First-principles data

Within DFT (LDA), fluorite TiO<sub>2</sub> (space group Fm-3m) is found to have a theoretical minimum direct band gap of 1.737 eV. In the lab, TiO2 (anatase, I41/amd) shows a smallest direct gap of 3.98 eV (experiment quoted from earlier work).